Compound  Space group  System  Method  Remark  Result  lab value
InGaAl2Se6  R3  -  GW (G0W0@PBE)  doubtful: the step to a band edge, which was taken from another method's bands, may not hold here  computed E_g 0.87 eV  -
HfSi4C3Ge2  R3m  -  r2SCAN+rVV10  -  E_f 0.04 eV atom⁻¹  -
InTe  P-6m2  -0.75% biaxial strain in the (0001) plane  r2SCAN  -  hole effective mass m_h* harmonically averaged over directions 0.178 m₀  unstrained InTe (tetragonal, I4/mcm): hole mass 0.26 m_e
Si5C3Ge2  I-4m2  -  r2SCAN  -  lattice parameter along the a axis 3.361 Å; c lattice constant 24.67 Å; ρ 3.835 g cm⁻³; mean NN distance 2.028 Å; shortest center-to-vertex distance in the Ge coordination polyhedron 2.291 Å; d_max from Ge to its first coordination shell 2.295 Å  -
SnTiSr2O6  I4/m  -  PBEsol  -  computed E_g 2.82 eV  -
Zn5S3Se2  R3m  P = 3 GPa  HSE06  -  computed minimum direct band gap 2.902 eV  -
Ga4In3Sb7  R3m  -  PET-OMat-S (machine-learned potential)  -  frequency of the lowest Γ-point optical mode (negative values denote imaginary frequencies) 21.25 1/cm  -
Ruddlesden-Popper SnSr2O4  I4/mmm  +0.8% equibiaxial strain in (110)  r2SCAN  -  average volume per atom 15.1 Å^3/atom  -
CdB2CGe  Pmn21  -  PBEsol  -  E_f 0.55 eV atom⁻¹  -
Nb3HfCN3  Amm2  -  rVV10  -  density of states within about 0.2 eV of the Fermi energy 0.311 states/eV per atom  -
WV2TiN4  Pmm2  +1.6% equibiaxial strain in (001)  GFN1-xTB (tight binding)  -  total energy per atom referenced to zero strain 7.827 meV/atom; average in-plane stress (tensile positive) 8.977 GPa  -
MoCr2O9  Cmmm  -  PBE  -  density of states within about 0.4 eV of the Fermi energy 0.370 states/eV per atom  -
Sb3InSe2Te4  -  sheet, +0.75% uniaxial strain in its plane, at right angles to a shortest lattice vector  PBE  doubtful  electron affinity 4.45 eV  -
chalcopyrite GaCuS2  I-42d  -  PBEsol  -  shear modulus (VRH average) 36.56 GPa; E_VRH 96.46 GPa; stiffness matrix element C11 118.4 GPa; stiffness matrix element C12 73.31 GPa; stiffness matrix element C13 74.13 GPa; stiffness matrix element C33 119.7 GPa  -
elpasolite InKCs2F6  -  under +1.5% shear between [110] and [001]  HSE06@PBE  -  computed E_g 7.61 eV  -
MnSiN2  Pna21  spins alternating (001) planes  r2SCAN  -  computed E_g 2.06 eV  MnSiN2 (Pna21): band gap 3.5 eV (powder, diffuse reflectance)